## AlGa<sub>7</sub>N<sub>2</sub>As<sub>6</sub> [R3m]
MACE-MPA-0 (machine-learned potential) results
mean atomic volume: 20.4 A^3/atom

## AuMn<sub>2</sub> [Cmcm]
WC results
total magnetic moment per atom: 0.00 Bohr magnetons per atom

## In<sub>2</sub>GeSiO<sub>7</sub> [Cm], (100) in-plane biaxial strain of +1.5%
PBEsol+D3(BJ) results
calculated electronic band gap: 2.06 eV

## Pb<sub>2</sub>ScSbS<sub>6</sub> [Fm-3m]
optB86b-vdW results
density of states within about 0.2 eV of the Fermi energy: 0.336 states/eV per atom

## PdK<sub>2</sub>Cl<sub>4</sub> [I4/mmm]
DFT-PBEsol results
remark: doubtful
density of states within about 0.2 eV of the Fermi energy: 0.189 states/eV per atom

## cubic AlLaO<sub>3</sub> [Pm-3m], ε_[111] = -1.5%, uniaxial
DFT (LDA) results
mean atomic volume: 10.4 A^3/atom
measured: unstrained AlLaO3 (Pm-3m): volume 11.11 Å³/atom (diffraction)

## Co<sub>3</sub>TaLi<sub>4</sub>O<sub>8</sub> [R-3m]
MACE-MPA-0 (machine-learned potential) results
mean atomic volume: 9.6 A^3/atom

## Al<sub>6</sub>GaInN<sub>8</sub> [Pm], ε_[010] = +2.4%, uniaxial
DFT-PBEsol results
first-shell N bond distance (max.): 2.143 angstrom
average Poisson strain: -0.621 %

## Ga<sub>7</sub>Cs [R-3m], ε_[0001] = -1%, uniaxial
DFT-r2SCAN results
density of states within about 0.4 eV of the Fermi energy: 0.169 states/eV per atom
strain energy: 0.840 meV per atom
stress along the uniaxial loading direction (positive for tension): -0.918 GPa

## wurtzite AlSb, (10-10) in-plane biaxial strain of -1%
PET-OMat-S (machine-learned potential) results
strain energy: 1.842 meV per atom
direction-averaged in-plane stress σ<sub>ip</sub> (positive for tension): -0.999 GPa

## GeReS<sub>2</sub>Se<sub>2</sub> [P3m1]
RPBE results
calculated electronic band gap: 0.00 eV

## PdTeSe [P3m1], (11-20) in-plane biaxial strain of +2%
rev-vdW-DF2 results
density of states within about 0.2 eV of the Fermi energy: 0.483 states/eV per atom
strain energy: 4.823 meV per atom
direction-averaged in-plane stress σ<sub>ip</sub> (positive for tension): 1.602 GPa

## cubic CsO<sub>4</sub>Cl [F-43m]
DFT-PBE results
unit-cell parameter a: 8.082 angstrom
theoretical density: 2.923 g/cm³
mean NN distance: 1.791 angstrom
distance from chlorine to the closest atom in its first coordination shell: 1.467 angstrom
first-shell Cl bond distance (max.): 1.467 angstrom
measured: a = 7.97 Å (cubic, high-temperature phase, above 220 C); CsO4Cl (Pnma): density 3.327 g/cm³ (298 K)

## hexagonal Na<sub>3</sub>Sb, biaxially strained by +1.5% in the (0001) plane, cell otherwise fixed
PBE+D3(BJ) results
strain energy: 2.415 meV per atom
direction-averaged in-plane stress σ<sub>ip</sub> (positive for tension): 0.892 GPa

## ZnCdO<sub>2</sub> [P4/mmm]
DFT-r2SCAN results
density of states within about 0.2 eV of the Fermi energy: 0.059 states/eV per atom

## Pt<sub>4</sub>GeSi [C2/m], at p = 6 GPa
DFT-r2SCAN results
density of states within about 0.2 eV of the Fermi energy: 0.230 states/eV per atom

## TiHfSr<sub>2</sub>O<sub>6</sub> [Amm2], ε_[100] = +1.2%, uniaxial
DFT-PBEsol results
average electron effective mass: 2.17 m₀

## K2NaCl3 [I4/mmm], -3% biaxial strain in the (001) plane
DFT-PBE results
(001) out-of-plane strain: 1.155 %

## InSb-I, (001) in-plane biaxial strain of -1.5%
PET-OMat-S (machine-learned potential) results
remark: without LO-TO splitting
top zone-centre optical mode: 166 1/cm
measured: unstrained InSb (zinc blende, F-43m): highest zone-centre phonon 180 cm⁻¹ (Raman spectroscopy)

## AlInCu<sub>2</sub>Te<sub>4</sub> [I-4], ε_[110] = -1.2%, uniaxial
DFT (LDA) results
remark: doubtful: it includes the strain energy of another functional's geometry
strain energy: -0.186 meV per atom

## TiZrN<sub>2</sub> [C2/m], uniaxially strained by -4.5% along [001], zero transverse strain
DFT-r2SCAN results
mean NN distance: 2.132 angstrom
distance from titanium to the closest atom in its first coordination shell: 2.091 angstrom
first-shell Ti bond distance (max.): 2.225 angstrom

## TeMoSe<sub>6</sub> [P4/mmm]
DFT-PBE results
calculated electronic band gap: 0.00 eV

## PbZnO<sub>2</sub> [P4mm]
rev-vdW-DF2 results
formation energy: -1.18 eV/atom

## TiHfN<sub>2</sub> [P-6m2]
rSCAN results
formation energy: -1.90 eV/atom

## BeLa [Pm-3m]
DFT (LDA) results
calculated electronic band gap: 0.00 eV

## Fe3Co2Pt7 [P-4m2]
MACE-MPA-0 (machine-learned potential) results
mean atomic volume: 14.3 A^3/atom

## InGe<sub>2</sub>BiSe<sub>5</sub> [P3m1]
rev-vdW-DF2 results
theoretical density: 6.250 g/cm³
mean NN distance: 2.738 angstrom
unit-cell parameter a: 4.000 angstrom
c: 16.56 angstrom
In-site bond length averaged over the 6 nearest neighbours: 2.818 angstrom

## MAX-phase GaMo<sub>2</sub>C, ε_[1-100] = -2.4%, uniaxial
DFT-PBEsol results
density of states within about 0.2 eV of the Fermi energy: 0.544 states/eV per atom
strain energy: 4.981 meV per atom
stress along the uniaxial loading direction (positive for tension): -5.364 GPa

## γ-Si3N4 [Fd-3m], +0.8% biaxial strain in the (110) plane
DFT-r2SCAN results
theoretical density: 3.978 g/cm³
mean NN distance: 1.810 angstrom
distance from silicon to the closest atom in its first coordination shell: 1.777 angstrom
first-shell Si bond distance (max.): 1.891 angstrom
(110) out-of-plane strain: -0.228 %
measured: unstrained Si3N4 (γ (cubic spinel), Fd-3m): density 4.012 g/cm³ (polycrystal)

## Ag2IBr [Imma]
DFT-PBE results
mean atomic volume: 27.0 A^3/atom

## C15 V<sub>2</sub>Hf [Fd-3m]
revPBE results
mean atomic volume: 16.8 A^3/atom
measured: volume 16.87 Å³/atom (diffraction)

## Mo<sub>4</sub>ZrHfN<sub>6</sub> [R3], (0001) in-plane biaxial strain of +1.6%
DFT-PBE results
mean atomic volume: 11.0 A^3/atom